Computed values

- CdSe2Zn (P3m1): PBEsol+D3 hole mass (harmonic mean over directions) 0.243 m_e
- zinc-blende GaN (F-43m): Stillinger-Weber (force field) shear modulus (Hill average) 105.6 GPa, Young's modulus (Hill average) 270.6 GPa, energy relative to the wurtzite structure 0.00 meV/atom, Poisson's ratio (Hill average) 0.281, Vickers hardness (empirical estimate) 15.95 GPa, longitudinal speed of sound in a polycrystal 7.567 km/s [measured: Knoop hardness = 1830 kgf/mm² (zincblende); GaN (F-43m): Young's modulus = 293 GPa (film, Berkovich nanoindentation); GaN (P63mc): shear modulus = 118 GPa; GaN (wurtzite, P63mc): Poisson's ratio = 0.23, longitudinal speed of sound = 8 km/s]
- BiSb3Te6 (R3m), +1.2% uniaxial strain along [1-100]: PBE+D3(BJ) energy relative to the unstrained cell 0.713 meV/atom, uniaxial stress, positive in tension 0.596 GPa
- ε-Ti2N (P42/mnm), -1.5% uniaxial strain along [100]: GFN1-xTB (tight binding) energy relative to the unstrained cell -80.98 meV/atom, uniaxial stress, positive in tension 7.727 GPa
- C4Ta2WZr (Cmmm), under biaxial strain of +2% in the (010) plane: DFT-PBE longest distance from C to its first shell of neighbours 2.345 Å, strain normal to the (010) plane -0.597 %
- CuPdSn2 (P3m1): MACE-MPA-0 (machine-learned potential) energy of formation -0.3 eV per atom
- TiCu (P-6m2): SCAN density of states within about 0.2 eV of the Fermi level 1.109 states/eV per atom, mean Fermi velocity 2.888 10⁵ m/s
- Mg4S5Se3Zn4 (R3m): DFT-PBEsol lattice constant a 3.954 Å, lattice constant c 78.24 Å, density 3.556 g/cm³, mean distance to the nearest neighbour 2.392 Å
- HoPb4Si2V6 (P6/mmm): DFT-PBE energy of formation -0.1 eV per atom
- As3SbSeTe5 (Cm): HSE06@PBE calculated band gap 0.6 eV
- Nb3P4Ta (Cc), ordering with Cc symmetry, 50% of pairs unlike: PET-OMAD-S+D3(BJ) (machine-learned potential) shear modulus (Hill average) 104.9 GPa, Young's modulus (Hill average) 267.6 GPa, highest zone-centre vibration of the computed cell 437.0 cm⁻¹, energy relative to the C2 order 0.169 meV/atom, Poisson's ratio (Hill average) 0.276, longitudinal speed of sound in a polycrystal 6.480 km/s
- MgO3Zn2 (P63mc): DFT-PBE energy of formation -1.8 eV per atom
- L12 MnNi3: TPSS density of states within about 0.2 eV of the Fermi level 0.840 states/eV per atom, spin polarisation near the Fermi level 1.44 %, largest spin moment on one atom 3.270 μB [measured: ordered moment = 3.2 μB (for Mn, ordered alloy)]
- CHf2N4Zr3 (R-3m), under biaxial strain of +1% in the (0001) plane, other dimensions fixed: DFT-PBEsol density of states within about 0.2 eV of the Fermi level 0.321 states/eV per atom, energy relative to the unstrained cell 4.302 meV/atom, mean in-plane stress, positive in tension 6.035 GPa
- HfN3NbZr (P3m1), under biaxial strain of +1.5% in the (0001) plane: DFT-PBE lattice constant a 3.253 Å, lattice constant c 7.700 Å, density 9.524 g/cm³, mean distance to the nearest neighbour 2.252 Å, shortest distance from N to its first shell of neighbours 2.241 Å, longest distance from N to its first shell of neighbours 2.335 Å
- GeSn (I-4m2), +3.6% strain along [110], no Poisson relaxation: GFN1-xTB (tight binding) energy relative to the unstrained cell 11.94 meV/atom, uniaxial stress, positive in tension 5.160 GPa
- YCd4AsO4 (P4/mmm): DFT (r2SCAN) elastic constant C33 142.1 GPa, elastic constant C44 33.45 GPa, Poisson's ratio (Hill average) 0.323, longitudinal speed of sound in a polycrystal 4.686 km/s, transverse speed of sound in a polycrystal 2.395 km/s, elastic Debye temperature 311.6 K
- AlBi2FeO6 (P4/mmm): DFT-PBE net moment 0.3 μB per atom
- Al3As2Sb (Imm2), +1.6% uniaxial strain along [100]: DFT (LDA) (remark: without LO-TO splitting) top optical phonon 357 cm⁻¹
- CuZr (Cm), under biaxial strain of +3% in the (010) plane: DFT (r2SCAN) density of states within about 0.2 eV of the Fermi level 0.982 states/eV per atom
- AsGaInSb (R3m), under biaxial strain of +3% in the (10-10) plane, other dimensions fixed: MACE-MPA-0 (machine-learned potential) energy relative to the unstrained cell 16.96 meV/atom, mean in-plane stress, positive in tension 2.844 GPa
- antiperovskite ClNa3O, under biaxial strain of +2% in the (001) plane: DFT (LDA) static permittivity 19
- H3O3Sm (P63/m): DFT-PBE net moment 0.7 μB per atom
- Mg2Zn3O5 (Imm2), +3.6% biaxial strain in the (010) plane: mBJ calculated band gap 3.1 eV [measured: Zn0.6Mg0.4O (alloy, wurtzite, P63mc): optical gap = 4.35 eV (film, 298 K, direct-gap plot, excitonic edge, barrier layer, optical transmittance)]
- InGaSSe (P3m1), +3.6% biaxial strain in the (0001) plane, other dimensions held: MACE-MPA-0+D3(BJ) (machine-learned potential) (remark: without LO-TO splitting) top optical phonon 273 cm⁻¹
- C2GaInMn6 (P4/mmm): MACE-MPA-0 (machine-learned potential) volume 12 Å³ per atom
- BaHf2O6Sr (P4/mmm), ordering with P4/mmm symmetry, 67% of pairs unlike: DFT (LDA) volume 14 Å³ per atom
- EuHfKO6W (F-43m): PBE+U calculated band gap 0.0 eV
- hcp Al (P63/mmc), -1.6% biaxial strain in the (0001) plane: DFT-PBE (remark: doubtful) energy relative to the unstrained cell 5.861 meV/atom
- B20 RuSi, under biaxial strain of +3% in the (001) plane: AM05 energy relative to the unstrained cell 23.15 meV/atom, mean in-plane stress, positive in tension 9.247 GPa
- WTaSTe3 (P3m1): vdW-DF-C09 density of states within about 0.2 eV of the Fermi level 0.743 states/eV per atom
- HfZrN2 (P-6m2), +1.2% uniaxial strain along [0001]: PET-MAD-S 1.6 (machine-learned potential) energy relative to the unstrained cell 2.667 meV/atom, uniaxial stress, positive in tension 5.834 GPa